Compound  Symmetry  System  measured  Method  Remark  Result
ZnGaAsS  R3m  -  -  r2SCAN+rVV10, at 300 K with vibrations  -  mean atomic volume at T = 300 K (r²SCAN, lattice vibrations included) 21.20 Å3/atom
Sc<sub>3</sub>Rh<sub>4</sub>Cu  P4/mmm  -  -  r²SCAN  -  bulk modulus B<sub>0</sub> 158 GPa
KBaLaWO6  F-43m  -  -  harmonic phonons in HSE06 (as a correction to r2SCAN's)  -  maximum HSE06 phonon frequency at Γ (no NAC) 879 cm⁻¹; largest imaginary phonon frequency (HSE06, given as negative, 0 if none) -101 cm⁻¹; lowest ω<sub>opt</sub>(Γ) from HSE06 (< 0 if imaginary) -101 cm⁻¹; minimum phonon frequency over cell-doubling q-points from HSE06 (negative values denote imaginary frequencies) -77 cm⁻¹; highest phonon wavenumber from the HSE06 hybrid functional 879 cm⁻¹
Gd<sub>4</sub>Te<sub>7</sub>  P-4m2  -  -  Boltzmann equation in r2SCAN  -  relative coherence contribution to the lattice thermal conductivity at 300 K (BTE, r2SCAN) 8.46 %; ⟨Γ/ω⟩ (phonon BTE, r2SCAN, 300 K) 1.21 %
Y<sub>2</sub>Se<sub>3</sub>  Fddd  -  -  perturbation theory (r2SCAN)  -  ε<sub>∞</sub> (AMSET input) 6.3
Mg<sub>2</sub>CdSe<sub>3</sub>  Cc  -  -  HSE  -  magnetization M 0.00 μB per atom
Pt<sub>5</sub>Cu<sub>2</sub>Sn  P4/mmm  -  -  r²SCAN  -  E<sub>form</sub> -0.24 eV per atom
BaAu3Sn4  P4/mmm  -  -  r²SCAN  -  ratio of the second-largest to the largest principal plasma energy 1; planar-surface α<sub>s</sub> 34 %; daylight transmittance at a film thickness of 200 nm 0.00 %; −ε<sub>1</sub>/ε<sub>2</sub> at 555 nm 0.30; power reflection coefficient at 555 nm 59 %; 555 nm reflectivity contrast between light polarizations 3 points
SrSc<sub>2</sub>O<sub>4</sub>  Cmcm  -  -  PBE0, of the electrons alone, at long wavelengths  -  linear birefringence 0.037; optical index n 1.977
MgWIr<sub>2</sub>  P4/mmm  -  -  r²SCAN  -  shear modulus G 131 GPa; modulus of elasticity 325 GPa
Mn3As  Cmcm  (110) surface  -  r²SCAN  -  surface energy σ 0.81 J/m²
MgTa2N4  Cmcm  -  -  HSE  without LO-TO splitting  highest-frequency Γ mode without LO–TO splitting 891 cm⁻¹
FeCoAl<sub>2</sub>  P4/mmm  -  -  GGA-PBEsol  -  shear modulus G 121 GPa; modulus of elasticity 299 GPa
alpha-SrSiO<sub>3</sub>  C2/c  -  formation enthalpy = -1601 kJ/mol, or -3.319 eV/atom (298 K)  HSE  -  E<sub>form</sub> -3.13 eV per atom
AgIn5S8  F-43m  -  AgIn5S8 (alloy, Fd-3m): thermal conductivity = 2.6 W/(m K) (300 K, absolute steady-state method)  r²SCAN  -  κ<sub>ph</sub>,a (300 K, r2SCAN BTE) 2.29 W/(m K); b-axis lattice thermal conductivity at 300 K from the Boltzmann transport equation with r2SCAN 2.29 W/(m K); c-axis lattice thermal conductivity at 300 K from the Boltzmann transport equation with r2SCAN 2.29 W/(m K); Λ<sub>50</sub> at 300 K (phonon BTE, r2SCAN) 57.0 nm; r2SCAN-BTE orientationally averaged lattice thermal conductivity at 300 K in the isotopically pure limit 2.29 W/(m K); τ<sub>4ph</sub>⁻¹/τ<sub>tot</sub>⁻¹ for heat-carrying modes (r2SCAN-BTE, T = 300 K) 9.4 %
Y<sub>3</sub>AlSe<sub>6</sub>  Cmc2<sub>1</sub>  -  -  HSE  -  calculated bandgap energy 2.62 eV